Calculated properties

At the PET-OMat, harmonic, on a structure that the potential relaxed and DFT didn't level, gray tin (Sn) (remark: without LO-TO splitting) shows a top zone-centre optical mode of 178 1/cm. In the lab, Sn (diamond cubic (alpha-Sn), Fd-3m) shows a highest zone-centre phonon of 198 cm⁻¹ (film, 300 K, Raman spectroscopy). According to GGA-PBE, CsGeB3O7 (#33) has a calculated min. direct gap of 4.54 eV. As measured, it has a band gap of 5.76 eV. At the PBE+U level, Al2Fe3Si3O12 (#230) shows a ΔEf of -2.68 eV atom⁻¹. When Al2Fe3Si3O12 (Ia-3d) is measured, the formation enthalpy is -2.7476 eV/atom (almandine). At the r2SCAN0 level, Pb2RbCl5 (#14) shows a calculated min. direct gap of 5.76 eV. In experiments on it, the band gap is 4.83 eV (monoclinic). According to an optimally tuned hybrid with spin-orbit coupling, cubic ThO2 (r²SCAN-relaxed geometry) has a calculated min. direct gap of 6.77 eV. In experiments on ThO2 (Fm-3m), the band gap is 5.4 eV (fluorite (cubic), single crystal, spectroscopic ellipsometry). At the r²SCAN level, alpha-VNaO3 shows a calculated electronic band gap of 3.55 eV. Experiment gives it a band gap of 3.1 eV (powder, 295 K, diffuse reflectance). According to B3LYP, orthorhombic perovskite ScSmO3 (remark: of the electrons alone, at long wavelengths) has a refractive index (RI) of 2.05 and an optical anisotropy Δn of 0.0518. Experiment gives ScSmO3 (Pnma) a refractive index of 2.07 (film, ellipsometry at 400 nm). At the r2SCAN+D3 level, CoHoO3 (#62) shows an average volume per atom of 10.0 Å3/atom. Experiment gives CoHoO3 (Pnma) a volume of 10.27 Å³/atom (diffraction). At the B3LYP level, ErCl3 (C2/m) (remark: it relaxed far from the starting structure) shows a lattice parameter along the a axis of 6.980 Å, a length of lattice vector b of 12.091 Å, a lattice constant c of 8.850 Å and a unit cell parameter beta of 105.56 deg. At the BLYP level, B1 LaTe shows an average volume per atom of 36.4 Å3/atom. Measurements on LaTe (Fm-3m) find a volume of 33.11 Å³/atom (diffraction). According to rVV10, ZrGeO4 (I41/a) has a second-order elastic constant C33 of 286 GPa, a second-order elastic constant C44 of 69.8 GPa and a second-order elastic constant C66 of 95.8 GPa. At the GGA-PBEsol level, ilmenite TiFeO3 shows a bulk modulus B of 202 GPa. Experimentally, TiFeO3 (R-3) has a bulk modulus of 170 GPa (ilmenite, 298 K). At the PET-OMat, harmonic, on a structure that the potential relaxed and DFT didn't level, rock-salt RbCl (#225) shows a νTO(Γ) of 101 1/cm. When RbCl (Fm-3m) is measured, the zone-centre TO phonon is 116 cm⁻¹ (infrared reflectivity oscillator fit). According to r2SCAN0, CdI2-type ZrSe2 (remark: without LO-TO splitting) has a top zone-centre optical mode of 263 1/cm. According to B3LYP, VAgCs2S4 (#70) has an average volume per atom of 34.8 Å3/atom. In the lab, it shows a volume of 30.87 Å³/atom (diffraction). According to B3LYP, green phase CuGd2BaO5 has a ΔEf of -2.89 eV atom⁻¹. According to revPBE, orthorhombic ZnSb has an average volume per atom of 25.9 Å3/atom. Experimentally, it has a volume of 24.41 Å³/atom (diffraction). According to r2SCAN, corrected for spin-orbit coupling, hP12-WB2 has a ΔEf of -0.31 eV atom⁻¹. At the optB88-vdW level, LuCd4O10B3 (#8) shows a ΔEf of -2.22 eV atom⁻¹. At the HSEsol level, Ba2CoWO6 (Fm-3m) shows an electronic dielectric constant of 4.63. According to PBE+D3, rock-salt SrS (#225) has a lattice parameter along the a axis of 5.984 Å. Experiment gives SrS (Fm-3m) a = 6.02 Å (298 K). According to OFR2, Be (#194) has a bulk modulus B of 120 GPa. When it is measured, the bulk modulus is 115.7 GPa (hexagonal, single crystal, 200 K, Reuss value from single-crystal elastic constants). According to HSE06+D3, RbClO3 (#160) (remark: the highest polar mode's) has a νTO(Γ) of 1000 1/cm. According to HSEsol, BeLi2F4 (#148) has an average volume per atom of 10.6 Å3/atom. Experiment gives it a volume of 10.82 Å³/atom (diffraction). According to B3LYP, Ni31Si12 (P321) has a ΔEf of -0.36 eV atom⁻¹. When Ni31Si12 (P321) is measured, the formation enthalpy is -1850 kJ/mol. At the B3LYP level, berndtite (SnS2) (#164) (remark: it relaxed far from the starting structure) shows an average volume per atom of 35.7 Å3/atom. At the SCAN level, Be2C (#225) shows a ΔEf of -0.31 eV atom⁻¹. Measurements on it find a formation enthalpy of -116.9 kJ/mol (298 K). According to B3LYP, CdNa2Ge2S6 (#9) has a calculated min. direct gap of 3.50 eV. At the LAK level, InBr (Cmcm) shows an average volume per atom of 37.0 Å3/atom. In experiments on it, the volume is 32.67 Å³/atom (diffraction). According to vdW-DF2, NiTa2S5 (#63) has a ΔEf of -0.98 eV atom⁻¹. At the rVV10 level, zinc-blende GaSb (#216) shows a ΔEf of -0.14 eV atom⁻¹. As measured, it has a formation enthalpy of -41.8 kJ/mol (298 K). At the B3LYP level, pyrite FeS2 (#205) shows a second-order elastic constant C33 of 300 GPa, a second-order elastic constant C44 of 105 GPa and a second-order elastic constant C66 of 105 GPa. In experiments on it, the C44 is 105.2 GPa (pyrite, single crystal, 298 K).